Relaxed structures from a DFT study of Ru on Hf's site in HfO2 (P42/nmc)

They can include metastable forms and reference structures, such as a clean host or a free molecule. Learned potentials proposed many of the starting structures, and made any amorphous part.

A periodic cell (Hf19O40Ru, charge +4), relaxed in DD-RSH-CAM with forces of up to 0.15 eV/Å left:
60
Lattice="3.5764 7.1528 -5.2019 3.5764 7.1528 5.2019 7.1528 -3.5764 -5.2019" pbc="T T T"
O 9.923 2.856 -8.018
O 9.973 6.026 -7.928
O 7.95 4.43 -7.602
Hf 6.198 4.38 -6.517
Hf 9.67 4.439 -6.456
O 6.194 6.182 -5.547
O 6.206 2.667 -5.387
O 9.892 2.697 -5.391
O 13.345 9.895 -5.431
O 9.796 6.216 -5.321
O 8.042 0.948 -5.043
O 8.056 4.412 -5.045
O 11.739 7.953 -4.986
O 7.937 8.044 -4.725
Hf 8.112 -0.797 -3.954
Hf 4.462 6.113 -4.027
Hf 7.986 6.157 -3.957
Hf 8.06 9.983 -4.027
Hf 8.048 2.681 -3.874
Hf 11.625 9.837 -3.944
Hf 4.494 2.664 -3.828
Hf 4.599 -0.919 -3.746
Hf 11.499 6.287 -3.746
O 2.658 2.496 -2.951
O 6.215 5.984 -2.976
O 6.31 10.113 -2.977
O 9.823 2.569 -2.826
O 6.273 2.795 -2.825
O 9.751 9.665 -2.813
O 9.699 6.489 -2.725
O 4.395 4.384 -2.465
O 8.126 11.713 -2.464
O 7.959 0.913 -2.411
O 8.137 4.448 -2.414
O 11.724 8.088 -2.4
O 4.603 0.843 -2.251
O 7.662 8.023 -1.995
O 4.871 8.082 -2.033
Hf 6.263 4.387 -1.454
Hf 6.256 11.709 -1.453
Hf 2.68 0.893 -1.334
Hf 2.746 4.558 -1.313
Hf 10.002 8.079 -1.254
Hf 6.338 0.815 -1.183
Hf 9.757 4.551 -1.185
Ru 6.24 8.05 -0.938
O 6.185 6.439 -0.375
O 6.314 9.661 -0.372
O 2.754 2.756 -0.345
O 6.329 2.624 -0.23
O 9.878 6.301 -0.117
O 4.651 4.583 0.116
O 7.866 11.51 0.117
O 7.929 4.571 0.213
O 7.972 7.991 0.318
O 4.543 8.104 0.324
O 1.013 0.897 0.468
Hf 4.448 6.277 1.373
O 6.285 6.446 2.248
O 4.34 8.098 2.954
